Calculated properties

PBEsol gives VZr₃Hf₂N₆ (#5) (uniaxial [010] strain of -1.5%) an average volume per atom of 11.1 Å³ per atom.

PBE gives Li2FeTe2 (P-4m2) (no spin) an average volume per atom of 23.6 Å³ per atom.

MACE-MPA-0 (machine-learned potential) gives Sn₂LaKO₆ (#123) an average volume per atom of 13.8 Å³ per atom.

PBE gives La2ScGaO6 (P4/mmm) an average volume per atom of 12.8 Å³ per atom.

PET-OMat-S (machine-learned potential) predicts that SiO2 (Fd-3m) has an average volume per atom of 17.3 Å³ per atom. Measurements on it find a volume of 15.04 Å³/atom (diffraction).

MACE-MPA-0 (machine-learned potential) predicts that ZnSO4 (I-4) has an average volume per atom of 16.2 Å³ per atom. When ZnSO4 (Pnma) is measured, the volume is 11.48 Å³/atom (diffraction).

r²SCAN gives Cd₃Be₂S₄Te (#119) an average volume per atom of 22.2 Å³ per atom.

r²SCAN gives Ba₃P (#193) (under 2 GPa) an average volume per atom of 48.1 Å³ per atom.

r²SCAN predicts that calcite-type iron(III) borate (magnetic moments reversed on every other (0001) plane) has an average volume per atom of 8.9 Å³ per atom. As measured, FeBO3 (R-3c) has a volume of 8.95 Å³/atom (diffraction).

rev-vdW-DF2 gives AlBN₂ (#38) an average volume per atom of 10.3 Å³ per atom.

PBE+D3(BJ) gives WAsI (#187) an average volume per atom of 20.7 Å³ per atom.

MACE-MPA-0 (machine-learned potential) gives FeB (Pnma) (+0.5% uniaxial strain along [001]) an average volume per atom of 7.8 Å³ per atom. Experimentally, unstrained FeB (Pnma) has a volume of 8.23 Å³/atom (300 K, diffraction).

PBE gives MoWCrC₂ (#160) an average volume per atom of 11.0 Å³ per atom.

EAM (force field) gives Al₂TaTi (#156) (+1.2% (0001) biaxial strain) (remark: doubtful: it relaxed to a cell whose proportions differ from the given one's by over 8%) an average volume per atom of 17.9 Å³ per atom.

LDA gives Ni (nickel) an average volume per atom of 10.0 Å³ per atom. Experimentally, Ni (Fm-3m) has a volume of 10.94 Å³/atom (293 K, diffraction).

PET-OMAD-S (machine-learned potential) gives Zn₂SSe (#8) an average volume per atom of 20.8 Å³ per atom.